{"formula": "hexagonal YNbN2", "sg": "P63/mmc", "xc": "MS-B86bl", "volume per atom [Å3/atom]": 12}
{"formula": "tetragonal HfTiMoPt", "sg": "I4/mmm", "xc": "r2SCAN meta-GGA", "volume per atom [Å3/atom]": 17}
{"formula": "tetragonal InAl2N3", "sg": "I-4m2", "case": "ε_biax = -0.5% in the (001) plane", "xc": "DFT (PBEsol)", "theoretical band gap E_g [eV]": 1.7}
{"formula": "α-SnO", "sg": "P4/nmm", "case": "uniaxial [110] strain of -2%", "experiment": "unstrained SnO (P4/nmm): band gap = 0.7 eV", "xc": "DFT-LDA", "theoretical band gap E_g [eV]": 0.0}